AsBiLa₂O₄Te₂ [Amm2]; SevenNet-l3i5 (machine-learned potential); volume 21 Å³/atom
InSb₂Sn [P4/mmm], -1% biaxial strain in the (001) plane; DFT (r2SCAN); volume 28 Å³/atom
HgMg₄S₂Te₃ [R3m]; DFT (r2SCAN); volume 29 Å³/atom
C₂SiW [R3m], -0.8% uniaxial strain along [1-100]; DFT-PBEsol; volume 11 Å³/atom
BiF₆Ti [R3̄]; DFT (r2SCAN); volume 15 Å³/atom
Cu₂PdSn [R3m], at 2.5 GPa; DFT-PBEsol; volume 14 Å³/atom
CdHg₄MgS₆ [Cm]; DFT-PBEsol; volume 25 Å³/atom
Ca₂HfO₆Ti [I4/m]; hybrid DFT (HSE06); volume 12 Å³/atom
kesterite-type CZGeS, -2% uniaxial strain along [110]; DFT (r2SCAN); volume 18 Å³/atom
Mo6Ru7 [R-3m]; r²SCAN+rVV10; volume 15 Å³/atom
AgAlCu₂Te₄ [I4̄2m]; hybrid DFT (HSE06); volume 28 Å³/atom
Br₃C₂N [P2₁/c], at 1.5 GPa; r²SCAN+rVV10+SOC; volume 23 Å³/atom
AgAl [P213]; MS2; volume 16 Å³/atom [experimental value: AgAl (R-3m): volume 17.18 Å³/atom (diffraction)]
CdO [Fm-3m], +1% biaxial strain in the (001) plane; DFT-PBEsol; volume 13 Å³/atom [experimental value: unstrained CdO (Fm-3m): volume 12.94 Å³/atom (diffraction)]
F₆NiTl₂ [P3̄m1]; DFT-PBEsol; volume 14 Å³/atom
Pb₄SSe₄Sr [Immm], -1% biaxial strain in the (100) plane; DFT-PBEsol; volume 28 Å³/atom
Ti2NbSiGe5 [C2], at 8 GPa; HSE03; volume 15 Å³/atom
Hf₃N₂Ti [Amm2], -1% biaxial strain in the (001) plane; DFT (r2SCAN); volume 14 Å³/atom
Co₂Ni₃PtSi₆ [Pm]; DFT (r2SCAN); volume 12 Å³/atom
zirconium(IV) oxide (ZrO₂) [Pnma]; SevenNet-0+D3(BJ) (machine-learned potential); volume 22 Å³/atom [experimental value: ZrO2 (P21/c): volume 11.88 Å³/atom (diffraction)]
F₆Fr₂Ni [Fm3̄m]; hybrid DFT (HSE06); volume 22 Å³/atom
AuCuIn2Sn4 [P3m1]; BEEF-vdW; volume 27 Å³/atom
LuO₇Ti₂Y [C2]; DFT-PBEsol; volume 14 Å³/atom
Co₆NiSn₂Ta₂ [P3m1]; BEEF-vdW; volume 14 Å³/atom
C₂Hf₃S₂Ti [P3̄m1], P-3m1 order with 5% unlike pairs; PET-MAD-S 1.6 (machine-learned potential); volume 14 Å³/atom
Hf₄Mo₃ [R3̄m]; DFT-PBEsol; volume 18 Å³/atom
CaO₆Pb₂Ru [R3̄], +4.5% uniaxial strain along [1-100]; DFT (r2SCAN); volume 14 Å³/atom
Ga₅Mn₂ [P4/mbm]; DFT (r2SCAN); volume 15 Å³/atom [experimental value: volume 15.19 Å³/atom (293 K, diffraction)]
MoO₆Sr₃ [C2/m], -0.75% uniaxial strain along [010]; PET-MAD-S 1.6 (machine-learned potential); volume 15 Å³/atom
MgSi₂ [P4₂/mnm]; rev-vdW-DF2; volume 24 Å³/atom
NpAu2Ge2 [I4/mmm], +0.75% uniaxial strain along [100]; hybrid DFT (HSE06) (remark: not the ground state; doubtful: the cells may be in different spin or electronic states, so their differences needn't come from the stated change); volume 20 Å³/atom
AlO₃Ru [R3̄]; SevenNet-0 (machine-learned potential); volume 10 Å³/atom